Calculated properties

Q: What does MS-B86bl give for AlCuNi₂ (Pmmm, #47)?
A: The ΔH_f is -0.37 eV/atom.
Experiment gives AlCuNi2 (alloy, Pm-3m) a formation enthalpy of -155.6 kJ/mol (high-temperature direct reaction calorimetry).